DFT results

With HSE06+BSE, we obtain for hexagonal krypton (Kr) (space group P6₃/mmc, no. 194) a lowest direct exciton binding energy of 2.016 eV, a lowest bright exciton energy of 6.629 eV and a BSE refractive index at 589 nm of 1.450. When Kr (solid, Fm-3m) is measured, the exciton binding energy is 1.5 eV (Frenkel exciton, gap minus lowest exciton energy) and the refractive index is 1.346 (at 546.1 nm, solid at the triple point).
Calculations on monoclinic methane (CH₄) (space group C2/c, no. 15) (at 8 gigapascals) with HSE06+BSE yield a lowest direct exciton binding energy of 1.131 eV, a lowest bright exciton energy of 8.872 eV and a BSE refractive index at 589 nm of 1.726.
With HSE06+BSE, we obtain for cubic SrHe₂TiF₆ (space group Fm3̄m, no. 225) (fixed CaHe₂TiF₆ cell) a lowest direct exciton binding energy of 3.717 eV, a lowest bright exciton energy of 4.606 eV and a BSE refractive index at 589 nm of 1.553.
Calculations on tetragonal BeLiVO₄ (space group I4̄, no. 82) (+0.75% equibiaxial strain in (100)) with HSE06+BSE yield a lowest direct exciton binding energy of 2.181 eV, a lowest bright exciton energy of 3.541 eV and a BSE refractive index at 589 nm of 1.957.
Calculations on cubic rubidium hexafluorotantalate(V) (RbTaF₆) (space group Fm3̄m, no. 225) (+1% uniaxial deformation along [111]) with G0W0+BSE yield a lowest direct exciton binding energy of 4.923 eV, a lowest bright exciton energy of 7.188 eV and a BSE refractive index at 589 nm of 1.324.
Calculations on trigonal H₂As₂ZrO₆ (space group P3̄m1, no. 164) with HSE06+BSE yield a lowest direct exciton binding energy of 1.023 eV and a BSE refractive index at 589 nm of 1.890.
Calculations on trigonal AgSnGaF₆ (space group P3, no. 143) (+1.5% equibiaxial strain in (0001)) with HSE06+BSE yield a lowest direct exciton binding energy of 2.452 eV, a lowest bright exciton energy of 4.428 eV and a BSE refractive index at 589 nm of 1.853.
Calculations on CaZn2H3O3F3 (space group Cm) with HSE06+BSE yield a lowest direct exciton binding energy of 0.927 eV, a lowest bright exciton energy of 4.679 eV and a BSE refractive index at 589 nm of 1.642.
With HSE06+BSE, we obtain for wolframite-type MgWO4 (space group P2/c) a lowest direct exciton binding energy of 1.045 eV, a lowest bright exciton energy of 4.047 eV and a BSE refractive index at 589 nm of 2.208. Experimentally, it has a refractive index of 1.988 (at 633 nm, least principal value, prism coupler).
With HSE06+BSE, we obtain for CaF2 (space group P42/mnm) a lowest direct exciton binding energy of 1.772 eV and a BSE refractive index at 589 nm of 1.522. In experiments on CaF2 (Fm-3m), the exciton binding energy is 1 eV (single crystal, from exciton peak to conduction band bottom, spectra accuracy about 0.6 eV, X-ray emission/quantum yield spectra) and the refractive index is 1.4338 (polycrystal, at 589 nm, 297 K, hot-pressed, 99.998% dense, spectrometer).
With HSE06+BSE, we obtain for alpha-cristobalite GeO2 (space group P41212) (-1.5% biaxial strain in the (100) plane, other dimensions held) a lowest direct exciton binding energy of 0.862 eV and a BSE refractive index at 589 nm of 1.800. Measurements on unstrained GeO2 (quartz, P3121) find a refractive index of 1.735.
Calculations on thortveitite (Sc2Si2O7) (space group C2/m) with HSE06+BSE yield a lowest direct exciton binding energy of 1.167 eV, a lowest bright exciton energy of 5.809 eV and a BSE refractive index at 589 nm of 1.907. Experiment gives Sc2Si2O7 (C2/m) a refractive index of 1.809 (thortveitite, single crystal, at 589 nm, greatest principal value).
Calculations on triclinic elemental nitrogen (N) (space group P1̄, no. 2) with G0W0+BSE yield a lowest direct exciton binding energy of 6.020 eV, a lowest bright exciton energy of 12.03 eV and a BSE refractive index at 589 nm of 1.303. Measurements on N2 (solid) find a refractive index of 1.22 (at 488 nm, 60 K).
With HSE06+BSE, we obtain for rhombohedral boron nitride (at 1.5 gigapascals) a lowest direct exciton binding energy of 0.793 eV, a lowest bright exciton energy of 5.240 eV and a BSE refractive index at 589 nm of 2.229. In experiments on BN (hBN, P63/mmc) at ambient pressure, the exciton binding energy is 149 meV (single crystal, optical absorption and cathodoluminescence). In experiments on BN (zincblende, F-43m) at ambient pressure, the refractive index is 2.117 (nominally at 540-590 nm).
Calculations on rhombohedral YNaSTe (space group R3m, no. 160) with HSE06+BSE yield a lowest direct exciton binding energy of 0.519 eV and a lowest bright exciton energy of 2.431 eV.
With G0W0+BSE, we obtain for rhombohedral RbCd₂BO₃Cl₂ (space group R32, no. 155) a lowest direct exciton binding energy of 1.161 eV, a lowest bright exciton energy of 4.457 eV and a BSE refractive index at 589 nm of 1.648.
Calculations on cubic Rb₂NaAlH₆ (space group Fm3̄m, no. 225) with HSE06+BSE yield a lowest direct exciton binding energy of 0.613 eV and a BSE refractive index at 589 nm of 1.982.
Calculations on triclinic LaTeO₃F (space group P1̄, no. 2) with HSE06+BSE (remark: doubtful) yield a lowest direct exciton binding energy of 1.255 eV, a lowest bright exciton energy of 3.866 eV and a BSE refractive index at 589 nm of 1.912.
With HSE06+BSE, we obtain for NaAgF2 (space group P63/mmc) a lowest direct exciton binding energy of 1.521 eV.
With G0W0+BSE, we obtain for tetragonal CsCaBrCl₂ (space group P4/mbm, no. 127) a lowest direct exciton binding energy of 0.935 eV, a lowest bright exciton energy of 7.132 eV and a BSE refractive index at 589 nm of 1.732.
Calculations on rhombohedral KB₂NbO₆ (space group R3̄, no. 148) with G0W0+BSE yield a lowest direct exciton binding energy of 1.314 eV, a lowest bright exciton energy of 4.525 eV and a BSE refractive index at 589 nm of 1.862.
Calculations on SrCaBr4 (space group Cmmm) (on the lattice of SrCaCl4) with G0W0+BSE yield a lowest direct exciton binding energy of 0.735 eV and a BSE refractive index at 589 nm of 1.842.
With HSE06+BSE, we obtain for hexagonal RbSrCO₃F (space group P6̄m2, no. 187) a lowest direct exciton binding energy of 2.054 eV and a BSE refractive index at 589 nm of 1.629.
Calculations on alpha-divanadium pentoxide with HSE06+BSE yield a lowest direct exciton binding energy of 1.208 eV and a lowest bright exciton energy of 3.000 eV.
Calculations on monoclinic C₂H₆Zn (space group P2₁/c, no. 14) (at 1 gigapascals) with HSE06+BSE yield a lowest direct exciton binding energy of 1.220 eV, a lowest bright exciton energy of 4.851 eV and a BSE refractive index at 589 nm of 1.923.
Calculations on triclinic Al₃GaO₄ (space group P1, no. 1) (+2.4% uniaxial deformation along [001]) with G0W0+BSE yield a lowest direct exciton binding energy of 0.869 eV, a lowest bright exciton energy of 3.841 eV and a BSE refractive index at 589 nm of 2.075.
With HSE06+BSE, we obtain for rhombohedral SrSnF₆ (space group R3̄m, no. 166) a lowest direct exciton binding energy of 1.908 eV and a BSE refractive index at 589 nm of 1.575.
Calculations on cubic indium orthoniobate (InNbO₄) (space group F4̄3m, no. 216) with HSE06+BSE yield a lowest direct exciton binding energy of 1.733 eV, a lowest bright exciton energy of 4.398 eV and a BSE refractive index at 589 nm of 1.706.
Calculations on tetragonal AlB₂N₃ (space group I4̄m2, no. 119) with HSE06+BSE yield a lowest direct exciton binding energy of 0.335 eV and a BSE refractive index at 589 nm of 2.184.
With HSE06+BSE, we obtain for monoclinic NaLa₂TaSO₅ (space group Pc, no. 7) (remark: doubtful) a lowest direct exciton binding energy of 0.916 eV, a lowest bright exciton energy of 4.049 eV and a BSE refractive index at 589 nm of 2.161.
With HSE06+BSE, we obtain for tetragonal caesium azide (CsN₃) (space group P4/mmm, no. 123) a lowest direct exciton binding energy of 2.804 eV and a lowest bright exciton energy of 4.316 eV.
With G0W0+BSE, we obtain for orthorhombic H₂HgNCl (space group Pmma, no. 51) (-1% uniaxial deformation along [010]) a lowest direct exciton binding energy of 0.571 eV and a BSE refractive index at 589 nm of 1.929.